Calculated properties

According to r2SCAN+rVV10, LiLuTe2 (No. 113) has an average volume per atom of 28 A^3/atom. In experiments on MnTa2O6 (Pbcn), the volume is 11.71 Å³/atom (diffraction). At the PBE level, manganotapiolite (MnTa2O6) shows an average volume per atom of 12 A^3/atom. At the r²SCAN level, ErCl3 (C2/m) shows an average volume per atom of 31 A^3/atom. In experiments on Te (P3121), the volume is 33.94 Å³/atom (diffraction). At the PBE level, Te (No. 65) shows an average volume per atom of 33 A^3/atom. At the PBE level, BaCa3Cu (Cmcm) shows an average volume per atom of 39 A^3/atom. At the r²SCAN level, Gd2Au2Sn (No. 136) shows an average volume per atom of 24 A^3/atom. According to PBE, K2BeH4 (No. 164) has an average volume per atom of 16 A^3/atom. According to r2SCAN+U, Li2MgMnF6 (No. 146) has an average volume per atom of 10 A^3/atom. According to r²SCAN, RbMn2I5 (No. 5) has an average volume per atom of 44 A^3/atom. At the r2SCAN+U level, Ca2CdWO6 (No. 14) shows an average volume per atom of 13 A^3/atom. At the PBE level, elpasolite Rb2NaLuF6 shows an average volume per atom of 18 A^3/atom. According to PBEsol, LuScCuGa (P4/nmm) has an average volume per atom of 18 A^3/atom. According to r2SCANh, Tl3AsO4 (No. 121) has an average volume per atom of 20 A^3/atom. At the r2SCAN+rVV10 level, GdSeI (No. 59) shows an average volume per atom of 36 A^3/atom. At the r2SCAN+rVV10 level, TiNiAs (Pnma) shows an average volume per atom of 13 A^3/atom. At the r2SCAN+U level, Lu3CrO6 (No. 206) shows an average volume per atom of 13 A^3/atom. At the r2SCAN+rVV10 level, KNaIrO4 (No. 15) shows an average volume per atom of 15 A^3/atom. According to PBE, KHfH5 (No. 85) has an average volume per atom of 11 A^3/atom. At the r2SCAN+D4 level, (POCl3)(P4O9) (No. 8) shows an average volume per atom of 18 A^3/atom. Experiment gives CaGe2O5 (P-1) a volume of 11.35 Å³/atom (diffraction). According to PBE, CaGe2O5 (No. 2) has an average volume per atom of 12 A^3/atom. As measured, Bi2O3 (Pccn) has a volume of 17.62 Å³/atom (293 K, diffraction). According to r²SCAN, epsilon-Bi2O3 (No. 56) has an average volume per atom of 18 A^3/atom. Measurements on RbLuSe2 (R-3m) find a volume of 29.06 Å³/atom (153 K, diffraction). At the r²SCAN level, RbLuSe2 (No. 166) shows an average volume per atom of 29 A^3/atom. At the r2SCAN+U level, Na2VO3 (No. 62) shows an average volume per atom of 12 A^3/atom. In experiments on LaB2C2 (P4/mbm), the volume is 11.55 Å³/atom (diffraction). According to PBE, LaB2C2 (No. 140) has an average volume per atom of 12 A^3/atom. According to r2SCAN+U, NiMn2TeO6 (P21/c) has an average volume per atom of 11 A^3/atom. At the r²SCAN level, Hf2Ir2PbBi (No. 115) shows an average volume per atom of 22 A^3/atom. At the r²SCAN level, Rb2Ca9Se9 (No. 129) shows an average volume per atom of 34 A^3/atom. According to r²SCAN, NaAgAs2S4 (No. 1) has an average volume per atom of 21 A^3/atom. When AgCoF5 (C2/c) is measured, the volume is 13.41 Å³/atom (293 K, diffraction). According to r²SCAN, AgCoF5 (No. 15) has an average volume per atom of 14 A^3/atom. According to r2SCAN+U, CsFeTiO4 (No. 46) has an average volume per atom of 20 A^3/atom. According to PBE, defect chalcopyrite ZnGa2S4 (No. 82) has an average volume per atom of 22 A^3/atom. At the r2SCAN+rVV10 level, Mg7Zr3As4Se6 (No. 160) shows an average volume per atom of 20 A^3/atom.